cubic perovskite SnPbO3 by revTPSS => CBM effective mass 0.24 m_0
NiSi (space group Pmmn, #59), (100) in-plane biaxial strain of -2.4% by RPBE => calculated electronic band gap 0.0 eV [experiment: unstrained NiSi (Pnma): band gap = 0 eV (a metal, no gap)]
CdPb2S2Se (space group P3m1, #156) by HSEsol => calculated electronic band gap 1.0 eV
RuNi (space group P4/mmm, #123) by DFT (PBE) => enthalpy of formation 0.2 eV/atom
Ti2SrBaO6 (space group Imm2, #44) by WC => calculated lowest direct band-gap energy E_dir 2.013 eV [experiment: Ti2SrBaO6 (alloy, Pm-3m): smallest direct gap = 3.96 eV (film, optical transmittance)]
RuBi2PbO6 (space group Pmm2, #25), at 8 GPa by r2SCAN meta-GGA => maximum distance from Ru to its first-shell neighbors 1.996 angstrom, change in cell volume -12.02 %
BiCuSbCl (space group P3m1, #156), at 0.5 GPa by DFT-LDA => CBM effective mass 0.29 m_0
Sn3AlBa4 (space group Pmm2, #25), (001) in-plane biaxial strain of +3.6% by RPBE => electronic density of states near the Fermi level (within about 0.2 eV) 0.448 states/eV per atom, total energy per atom referenced to zero strain 17.74 meV atom⁻¹, average in-plane stress (σxx + σyy)/2 (tensile > 0) 1.832 GPa
paraelectric TaLiO3 by DFT (PBEsol) => enthalpy of formation -2.7 eV/atom [experiment: TaLiO3 (rhombohedral, R3c): formation enthalpy = -1416 kJ/mol (powder, 298 K, oxide melt solution calorimetry with thermochemical cycle)]
CSnO4 (space group C2, #5) by GW (G0W0@PBE) => calculated electronic band gap 2.7 eV
MoTiN2 (space group P-6m2, #187) by PET-OMat-S (machine-learned potential) => enthalpy of formation -1.0 eV/atom
AuInSTe (space group R3m) by revTPSS => electronic density of states near the Fermi level (within about 0.2 eV) 0.072 states/eV per atom
Ga5P4As (space group R3m, #160), at 0.5 GPa by DFT (PBEsol) => change in cell volume -0.592 %
Mg4TiSnO8 (space group F-43m), +3% shear strain between [110] and [001] by r2SCAN meta-GGA => total energy per atom referenced to zero strain 3.156 meV atom⁻¹, shearing stress (τ) 3.101 GPa
Co8Nb3Ta (space group R3m, #160) by DFT (PBE) => enthalpy of formation -0.2 eV/atom
MgNi (space group Pm-3m, #221) by DFT (PBE) (remark: without LO-TO splitting) => highest phonon wavenumber at q = 0 (without LO–TO splitting) 272 cm⁻¹
m-ZrO2 by DFT (PBEsol) (remark: doubtful) => directional harmonic mean hole mass ⟨1/mh*⟩⁻¹ 2.677 m_0
InAuTe2 (space group R-3m, #166) by r2SCAN+SOC => calculated electronic band gap 0.0 eV
AlNaSi (space group P4/nmm, #129) by r2SCAN meta-GGA => volume per atom 21 Å^3/atom [experiment: volume = 21.03 Å³/atom (diffraction)]
BiSnSbTe4, two-dimensional (2D) nanosheet, uniaxial strain εyy = +3%, y in-plane and ⊥ shortest lattice vector by DFT-LDA => electron affinity 4.9 eV
ReNbSe2Te2 (space group P-6m2, #187), at 3 GPa by DFT (PBEsol) => electronic density of states near the Fermi level (within about 0.2 eV) 0.940 states/eV per atom
TaAlSr2O6 (space group C2/m, #12), +3% strain applied along the [010] axis by HSEsol => calculated electronic band gap 4.9 eV
Zr2Cu (space group I4/mmm, #139) by r2SCAN meta-GGA => calculated electronic band gap 0.0 eV [experiment: band gap = 0 eV (a metal, no gap)]
ZnAg2SiSe4 (space group I-4, #82), +2% strain along the [100] axis, no transverse cell relaxation by DFT (PBE) => total energy per atom referenced to zero strain 2.012 meV atom⁻¹, stress along the uniaxial loading direction (positive for tension) 1.349 GPa